formula	space group	system	method	result	observed
Ag1 Cu4 Pt4 Ti1	Pmmm	-1.5% biaxial strain in the (100) plane	r2SCAN meta-GGA	lattice constant a 2.880 Å; lattice constant b 3.514 Å; lattice constant c 13.70 Å; density 14.26 g/cm³; mean distance to the nearest neighbour 2.639 Å; shortest distance from Pt to its first shell of neighbours 2.620 Å	-
PtPdNi2Si2	P4mm	-0.8% uniaxial strain along [001]	r2SCAN meta-GGA	lattice constant a 3.553 Å; lattice constant c 5.972 Å; density 10.46 g/cm³; mean distance to the nearest neighbour 2.312 Å; shortest distance from Pt to its first shell of neighbours 2.361 Å; longest distance from Pt to its first shell of neighbours 2.996 Å	-
PbSi3CGe3	Pmm2	+2.4% biaxial strain in the (100) plane	r2SCAN meta-GGA	lattice constant a 3.853 Å; lattice constant b 7.809 Å; lattice constant c 5.616 Å; density 5.123 g/cm³; mean distance to the nearest neighbour 2.211 Å; shortest distance from C to its first shell of neighbours 1.921 Å	-
Al2 B2 Ga1 N5	Imm2	at 4 GPa	r2SCAN meta-GGA	lattice constant a 2.858 Å; lattice constant b 14.20 Å; lattice constant c 4.191 Å; density 4.205 g/cm³; mean distance to the nearest neighbour 1.684 Å; shortest distance from N to its first shell of neighbours 1.575 Å	-
As1 Bi2 S2	C2/m	-	r2SCAN meta-GGA	lattice constant a 10.98 Å; lattice constant b 4.075 Å; lattice constant c 12.89 Å; density 6.961 g/cm³; mean distance to the nearest neighbour 2.558 Å; β of the conventional cell 112.8 °	-
Cu1 La4 Zn1	P4/mmm	-	DFT (PBEsol)	lattice constant a 3.710 Å; lattice constant c 11.63 Å; density 7.102 g/cm³; mean distance to the nearest neighbour 3.129 Å	-
Ag2 Ba1 F8 Ti1	P2/m	-1.5% biaxial strain in the (100) plane	r2SCAN meta-GGA	lattice constant a 4.584 Å; lattice constant b 7.494 Å; lattice constant c 5.426 Å; density 4.956 g/cm³; mean distance to the nearest neighbour 2.095 Å; strain normal to the (100) plane 1.274 %	-
Cd1 Cs2 S2	Ibam	-1.6% biaxial strain in the (010) plane	r2SCAN meta-GGA	lattice constant a 7.311 Å; lattice constant b 14.22 Å; lattice constant c 6.658 Å; density 4.246 g/cm³; mean distance to the nearest neighbour 2.971 Å; shortest distance from Cs to its first shell of neighbours 3.563 Å	-
CdSnSiO5	C2/c	-1.6% uniaxial strain along [001]	r2SCAN meta-GGA	lattice constant a 6.730 Å; lattice constant b 8.755 Å; lattice constant c 7.154 Å; density 5.842 g/cm³; mean distance to the nearest neighbour 1.782 Å; shortest distance from Cd to its first shell of neighbours 2.141 Å	-
Al2 Mg3 Pd4	P-3m1	-	r2SCAN meta-GGA	lattice constant a 4.370 Å; lattice constant c 8.376 Å; density 6.623 g/cm³; mean distance to the nearest neighbour 2.661 Å	-
Ag1 Cu1 Ge2 Sr1	I-4m2	-	r2SCAN meta-GGA	lattice constant a 4.368 Å; lattice constant c 10.49 Å; density 6.707 g/cm³; mean distance to the nearest neighbour 2.703 Å	-
BeAg2TiS4	I-42m	-	HSE06 hybrid DFT	lattice constant a 5.259 Å; lattice constant c 11.75 Å; density 4.095 g/cm³; mean distance to the nearest neighbour 2.260 Å; shortest distance from Ti to its first shell of neighbours 2.281 Å; longest distance from Ti to its first shell of neighbours 2.281 Å	-
Al4 As1 B2 P5	P3m1	-	HSE06 hybrid DFT	lattice constant a 3.669 Å; lattice constant c 18.41 Å; density 2.780 g/cm³; mean distance to the nearest neighbour 2.196 Å; shortest distance from P to its first shell of neighbours 1.971 Å; longest distance from P to its first shell of neighbours 2.372 Å	-
Li2O	Fm-3m	-	r2SCAN meta-GGA	lattice constant a 4.573 Å; density 2.075 g/cm³; mean distance to the nearest neighbour 1.980 Å; shortest distance from O to its first shell of neighbours 1.980 Å; longest distance from O to its first shell of neighbours 1.980 Å	a = 4.619 Å (antifluorite), density 2.013 g/cm³ (CaF2 type)
matlockite-type BaFI	P4/nmm	-	r2SCAN meta-GGA	lattice constant a 4.671 Å; lattice constant c 8.039 Å; density 5.363 g/cm³; mean distance to the nearest neighbour 2.997 Å	a = 4.654, c = 7.962 Å (PbFCl type, single crystal, X-ray diffraction); BaFI (P4/nmm): density 5.45 g/cm³ (Eu-doped)
Hf1 S4 Sn1	P3m1	+1.5% biaxial strain in the (0001) plane	r²SCAN+D3(BJ)	lattice constant a 3.694 Å; lattice constant c 11.78 Å; density 5.074 g/cm³; mean distance to the nearest neighbour 2.564 Å; shortest distance from S to its first shell of neighbours 2.550 Å; longest distance from S to its first shell of neighbours 2.579 Å	-
As1 Ga2 O8 Ta1	Cmmm	-1.2% biaxial strain in the (010) plane	r2SCAN meta-GGA	lattice constant a 6.226 Å; lattice constant b 6.575 Å; lattice constant c 5.876 Å; density 7.226 g/cm³; mean distance to the nearest neighbour 1.872 Å; shortest distance from As to its first shell of neighbours 1.816 Å	-
ordered Mg$_{0.5}$Cd$_{0.5}$S	P3m1	-2% uniaxial strain along [1-100]	r2SCAN meta-GGA	lattice constant a 4.040 Å; lattice constant c 6.657 Å; density 3.494 g/cm³; mean distance to the nearest neighbour 2.469 Å; shortest distance from Mg to its first shell of neighbours 2.447 Å; longest distance from Mg to its first shell of neighbours 2.466 Å	-
C$_{2}$H$_{6}$Zn	P2$_{1}$/c	at 1 GPa	HSE06+D3	lattice constant a 3.824 Å; lattice constant b 6.715 Å; lattice constant c 7.250 Å; density 1.950 g/cm³; mean distance to the nearest neighbour 1.186 Å; shortest distance from Zn to its first shell of neighbours 1.934 Å	C2H6Zn (P21/c): a = 7.457 Å (single crystal, 150 K, single-crystal X-ray diffraction, on the paper's own axes)
I1 La1 Pt1	P-3m1	+0.75% biaxial strain in the (0001) plane	HSE06+D3	lattice constant a 4.429 Å; lattice constant c 11.61 Å; density 7.758 g/cm³; mean distance to the nearest neighbour 2.996 Å; shortest distance from Pt to its first shell of neighbours 2.692 Å; longest distance from Pt to its first shell of neighbours 2.975 Å	-
S2 Te1 Zn3	I-4m2	-0.5% uniaxial strain along [001]	r2SCAN meta-GGA	lattice constant a 4.006 Å; lattice constant c 16.66 Å; density 4.816 g/cm³; mean distance to the nearest neighbour 2.404 Å; shortest distance from Te to its first shell of neighbours 2.588 Å; longest distance from Te to its first shell of neighbours 2.588 Å	-
Au1 Ba1 Ge3	I4mm	-	r2SCAN meta-GGA	lattice constant a 4.688 Å; lattice constant c 10.34 Å; density 8.070 g/cm³; mean distance to the nearest neighbour 2.794 Å	-
ordered HgSe$_{0.5}$Te$_{0.5}$	R3m	+3% biaxial strain in the (11-20) plane	r2SCAN meta-GGA	lattice constant a 4.586 Å; lattice constant c 45.48 Å; density 7.531 g/cm³; mean distance to the nearest neighbour 2.763 Å; shortest distance from Se to its first shell of neighbours 2.699 Å; longest distance from Se to its first shell of neighbours 2.777 Å	-
HgTe	F-43m	-	DFT (PBEsol)	lattice constant a 6.510 Å; density 7.901 g/cm³; mean distance to the nearest neighbour 2.819 Å	a = 6.46 Å, density 8.07 g/cm³ (coloradoite, natural mineral, specific gravity)